First-principles data

B1 ZnO by MACE-MPA-0+D3(BJ) (machine-learned potential) → average volume per atom 10.0 Å3/atom [experimental value: ZnO (P63mc): volume = 11.80 Å³/atom (diffraction)]
ordered Sn₀.₅Si₀.₅C (R3m, rhombohedral) by DFT (PBEsol) → average volume per atom 13.1 Å3/atom
CuPt-ordered GaAs₀.₅Sb₀.₅ by r2SCAN meta-GGA → average volume per atom 25.8 Å3/atom
WS₂ (P6₃/mmc, hexagonal) by PBE+D3(BJ) → average volume per atom 17.4 Å3/atom [experimental value: volume = 17.68 Å³/atom (diffraction)]